When wurtzite AlN ((0001) film at 0% biaxial strain) is calculated with r2SCAN+rVV10 (remark: not checked against measurements), the lattice parameter a is 3.104 Å and the lattice constant c is 4.972 Å. We ran r2SCAN+rVV10 on rutile TiO2 with 2 Y for Ti and 1 O vacancy in 8 formula units (lowest arrangement found, (110) film at -2% biaxial strain, space group P1, the ideal rutile cell's axes a ≤ b) (remark: not checked against measurements; for one orientation of the dopants) and found that its lattice parameter a is 4.759 Å, its lattice parameter b is 4.769 Å, its lattice parameter c is 3.080 Å, its volume per formula unit is 34.56 Å^3 and its max(abs(α − 90°), abs(β − 90°), abs(γ − 90°)) is 8.5 degrees. We ran r²SCAN on polar orthorhombic ZrO2 (space group 29) with cation-site Gd at 6.25% and compensating O vacancies on 1.56% of the O sublattice ((001) film at +2% biaxial strain, one quasi-random Zr30Gd2O63 cell) (remark: not checked against measurements) and found that its lattice parameter a is 5.398 Å, its lattice constant b is 5.201 Å and its lattice constant c is 5.080 Å. When wurtzite-structure AlN containing 16.7 at.% magnesium and 16.7 at.% hafnium relative to total cations ((0001) film at 0% biaxial strain, one quasi-random Al32Mg8Hf8N48 cell) is calculated with LDA (remark: not checked against measurements), the lattice parameter a is 3.219 Å and the lattice constant c is 4.984 Å. We ran r²SCAN on h-BN-like AlN with 12.5% B substitution on the cation sublattice, layers constrained to be planar (stress-free, one quasi-random Al42B6N48 cell) (remark: not checked against measurements) and found that its lattice parameter a is 3.155 Å and its lattice constant c is 4.432 Å. We ran r2SCAN+rVV10 on h-BN-like Al0.67Sc0.33N with 12.5% Si and 4.17% compensating vacancies on the cation sublattice, constrained to be planar (stress-free, one quasi-random Al24Sc16Si6N48 cell) (remark: not checked against measurements) and found that its lattice parameter a is 3.409 Å and its lattice constant c is 4.280 Å. We ran GGA-PBEsol on zb-Al0.67Sc0.33N with 2.08% of the cation sites and 2.08% of the N sites left vacant for charge compensation (stress-free, one quasi-random Al31Sc16N47 cell) and found that its lattice parameter a is 4.540 Å. When the rock-salt phase of BaO (stress-free, space group Fm-3m, pseudocubic axes a ≤ b ≤ c) is calculated with GGA-PBEsol, the lattice parameter a is 5.492 Å, the lattice parameter b is 5.492 Å, the lattice parameter c is 5.492 Å and the volume per formula unit is 41.41 Å^3. We ran r²SCAN on polar orthorhombic (Pca21) Hf0.5Zr0.5O2 with La on 12.5% of the cation sites and compensating vacancies on 3.12% of the O sites ((001) film at +2% biaxial strain, one quasi-random Hf14Zr14La4O62 cell) (remark: not checked against measurements; the polar phase is strongly distorted) and found that its lattice parameter a is 5.414 Å, its lattice constant b is 5.228 Å and its lattice constant c is 5.112 Å. We ran r2SCAN+rVV10 on SrTiO3 perovskite ((110) film at +3% biaxial strain, space group Cc, pseudocubic axes a ≤ b) (remark: not checked against measurements) and found that its lattice parameter a is 3.927 Å, its lattice parameter b is 3.927 Å, its lattice parameter c is 4.014 Å, its volume per formula unit is 61.84 Å^3, its mean angle subtended at a shared anion by adjacent octahedral cations is 170.1 degrees and its max(abs(α − 90°), abs(β − 90°), abs(γ − 90°)) is 2.6 degrees. We ran r²SCAN on polar orthorhombic ZrO2 (space group 29) with cation-site Ga at 6.25% and compensating O vacancies on 1.56% of the O sublattice ((001) film at -3% biaxial strain, one quasi-random Zr30Ga2O63 cell) (remark: not checked against measurements) and found that its lattice parameter a is 5.122 Å, its lattice constant b is 4.910 Å and its lattice constant c is 5.188 Å. We ran LDA on Sr-doped rock-salt MgO (2 Sr replacing Mg in 16 formula units) (one quasi-random cell, stress-free, space group Fmmm, pseudocubic axes a ≤ b ≤ c) (remark: not checked against measurements) and found that its lattice parameter a is 4.309 Å, its lattice parameter b is 4.309 Å, its lattice parameter c is 4.315 Å, its volume per formula unit is 20.03 Å^3 and its max(abs(α − 90°), abs(β − 90°), abs(γ − 90°)) is 0.5 degrees. When SrPd5 in P6/mmm is calculated with GGA-PBEsol, the lattice parameter a is 5.3582 Å and the lattice parameter c is 4.3613 Å. As measured, it has a = 5.411, c = 4.416 Å (diffraction). We ran LDA on polar orthorhombic (Pca21) ZrO2 with Al on 6.25% of the cation sites, Ga on 6.25% of the cation sites and compensating vacancies on 3.12% of the O sites (stress-free, one quasi-random Zr28Al2Ga2O62 cell) (remark: not checked against measurements; the polar phase is strongly distorted) and found that its lattice parameter a is 5.191 Å, its lattice constant b is 4.993 Å and its lattice constant c is 5.020 Å. When wurtzite-structure GaN containing 16.7 at.% magnesium and 16.7 at.% titanium relative to total cations ((0001) film at 0% biaxial strain, one quasi-random Ga32Mg8Ti8N48 cell) is calculated with r2SCAN+rVV10 (remark: not checked against measurements), the lattice parameter a is 3.229 Å and the lattice constant c is 5.176 Å. When polar orthorhombic (Pca21) HfO2 with In on 18.8% of the cation sites and compensating vacancies on 4.69% of the O sites (stress-free, one quasi-random Hf26In6O61 cell) is calculated with HSE (remark: not checked against measurements; the polar phase is strongly distorted), the lattice parameter a is 5.217 Å, the lattice constant b is 5.073 Å and the lattice constant c is 5.103 Å.